Computed values

| Compound | Symmetry | Case | Theory | Bulk modulus [GPa] | experimental value |
|---|---|---|---|---|---|
| Ge3Si3N8 | P-6 | - | PBEsol | 210 | - |
| HgTi2C | R-3m | - | PET-OMat-S (machine-learned potential) | 124 | - |
| MnGaAl | P42/mmc | - | SevenNet-l3i5 (machine-learned potential) | 102 | - |
| BaCaTe2 | P4/mmm | on the lattice of BaSrTe2 | PET-OMAD-S (machine-learned potential) | 26 | - |
| Cs2LiCrF6 | P-3m1 | - | PBEsol | 27 | - |
| H3CdSBr3 | P1 | - | PET-MAD-S 1.6+D3(BJ) (machine-learned potential) | 13 | - |
| HfZrS2Se2 | P2/m | - | LDA | 45 | - |
| Nb | Im-3m | - | LDA | 192 | bulk modulus 170.3 GPa (bcc) |
| RbZn2Br5 | C2 | - | PBEsol | 9 | - |
| Ni2Co4Al3 | P-3m1 | - | PBEsol | 185 | - |
| Ca2HfBiO6 | P21/c | - | SevenNet-l3i5 (machine-learned potential) | 134 | - |
| α-MoB2 | - | - | PBEsol | 321 | bulk modulus 317 GPa (powder, synchrotron XRD in a diamond anvil cell to 32.1 GPa) |
| NbMoF6 | P4/mmm | - | PET-OMat-S (machine-learned potential) | 85 | - |
| Ag7Cu | P4/mmm | - | GFN1-xTB (tight binding) | 110 | - |
| Nb3Pt2 | I4/mmm | - | PBEsol | 221 | - |
| Pd5AuBi | P4/mmm | - | r2SCAN | 143 | - |
| CsPdO6Br | P312 | - | PBEsol | 57 | - |
| C12H10Cl2CdN2O4 | P-1 | - | rVV10 | 20 | - |
| La2CdZnAs2O2 | P-4m2 | - | PBEsol | 73 | - |
| Ta2RuCo3 | R-3m | - | PET-OMat-S (machine-learned potential) | 239 | - |
| InGeBi | Cm | on the lattice of InGeSb | r2SCAN | 63 | - |
| BaCd2 | P6/mmm | - | PBEsol | 25 | - |
| Cu3IrGa8 | Pm-3m | - | PBEsol | 100 | - |
| Ba2HgSe2F2 | P-4m2 | - | PBEsol | 50 | - |
| TaTiCo2 | P21/m | - | MACE-MPA-0 (machine-learned potential) | 179 | - |
| RhAl | P213 | - | PBEsol | 195 | - |
| Li2C2N2SeS | Pm | - | PET-MAD-S 1.6 (machine-learned potential) | 16 | - |
| Cd8Cu | C2/m | - | PET-OMat-S (machine-learned potential) | 41 | - |
| Ni2GeS4 | Fd-3m | - | r2SCAN | 97 | - |
| WCuAl | Imma | - | EAM (force field) | 171 | - |
| MgBeCd4Se6 | P3m1 | - | SevenNet-0 (machine-learned potential) | 45 | - |
| Ti2MoGe2 | P4/mbm | - | r2SCAN | 169 | - |